Compound, Symmetry, Theory, Result, observed
Ba4Ru3O10, Cmce, r2SCAN+rVV10, Ru spin moment 1.06 μ_B, "ordered moment 1 μB (for Ru, roughly, the largest, on the Ru at the trimers' ends)"
CeCoIn5, "P4/mmm, #123", DFT (r2SCAN), polycrystalline shear modulus G 40.7 GPa; effective isotropic Young modulus Y 101 GPa; Poisson's ratio (polycrystalline average) 0.243; single-crystal elastic constant C11 120 GPa; single-crystal elastic constant C12 27.0 GPa; single-crystal elastic constant C13 42.7 GPa, -